## rocksalt PbS
DFT-PBEsol results
volume: 25.7 A^3/atom
lab value: volume = 25.86 Å³/atom (120 K, diffraction)

## SnGeSi$_8$ (Cm)
DFT-PBE results
volume: 22.1 A^3/atom

## eta-MgZn2 (P63/mmc)
DFT-PBEsol results
volume: 15.8 A^3/atom
lab value: volume = 16.23 Å³/atom (diffraction)

## Ti2GeSi3 (C2221)
PET-MAD-S 1.6 (machine-learned potential) results
volume: 14.3 A^3/atom

## willemite-II Si3N4 (I-43d)
DFT-PBE results
volume: 9.8 A^3/atom
lab value: Si3N4 (P63/m): volume = 10.39 Å³/atom (150 K, diffraction)

## Be2LaScO5 (Cc)
SevenNet-l3i5 (machine-learned potential) results
volume: 11.4 A^3/atom

## ZrVC$_2$ (R$\bar{3}$m)
DFT-PBEsol results
volume: 10.7 A^3/atom

## HfZr$_4$N$_5$ (I4/m)
DFT-PBEsol results
volume: 11.7 A^3/atom

## SiGeO4 (P63mc)
DFT-PBEsol results
volume: 18.9 A^3/atom

## Sb4SeTe5 (P2/m)
r2SCAN+D3(BJ) results
volume: 31.8 A^3/atom

## WTeSe (Pm)
r2SCAN+rVV10 results
volume: 23.3 A^3/atom

## CsPbCl$_3$ (R3m)
SevenNet-0+D3(BJ) (machine-learned potential) results
volume: 36.6 A^3/atom
lab value: CsPbCl3 (Pm-3m): volume = 35.22 Å³/atom (diffraction)

## BiSbSeTe$_2$ (P2/m)
rev-vdW-DF2 results
volume: 33.0 A^3/atom

## Si2GeN4 (Imma)
MACE-MPA-0 (machine-learned potential) results
volume: 9.0 A^3/atom

## In6Se5S (Cm)
PBE+D3(BJ) results
volume: 28.5 A^3/atom

## CaZrNP (R3m)
PET-OMat-S (machine-learned potential) results
volume: 17.0 A^3/atom

## Ac$_4$O$_4$Br$_3$Cl (I4mm)
DFT-PBEsol results
volume: 22.1 A^3/atom

## FePtNi (P3m1)
DFT-PBEsol results
volume: 12.6 A^3/atom

## 3C-GaP
PBEsol+D3 results
volume: 20.3 A^3/atom
lab value: volume = 20.24 Å³/atom (diffraction)

## PdAu$_2$AgCu$_2$Sn$_2$ (Pm)
WC results
volume: 16.8 A^3/atom

## GeSSe (P3m1)
PET-MAD-S 1.6+D3(BJ) (machine-learned potential) results
volume: 21.2 A^3/atom

## PdAg2 (C2/m)
EAM (force field) results
volume: 16.1 A^3/atom

## chalcopyrite CuAlS2 (I-42d)
PET-OMat-S (machine-learned potential) results
volume: 18.7 A^3/atom
lab value: volume = 18.57 Å³/atom (diffraction)

## BaPd$_2$PSb (P4mm)
DFT-PBE results
volume: 23.8 A^3/atom